Benchmark for LaCu6 (Pnma)

Volume: experiment: 15.47 Å³/atom (diffraction) | calculated: r2SCAN 14.89 Å³/atom